Simulation summary

ilmenite lithium niobate, Nb-site Y (Y_Nb), sublattice concentration 1/8; DFT-HSE06; theoretical largest eigenvalue gap in the neighborhood of the Fermi level: 5.164 eV; theoretical energy of the lowest unoccupied state relative to the highest occupied state: 5.164 eV; vs experimental value: undoped LiNbO3 (R3c): optical gap = 3.78 eV
ilmenite-type zinc metastannate (R-3, rhombohedral), Sn-site Ta (Ta_Sn), doped with 12.5% tantalum; DFT-PBEsol; theoretical largest eigenvalue gap in the neighborhood of the Fermi level: 1.538 eV; theoretical energy of the lowest unoccupied state relative to the highest occupied state: 0.000 eV; vs experimental value: undoped ZnSnO3 (R-3): band gap = 3.7 eV (powder, optical absorption)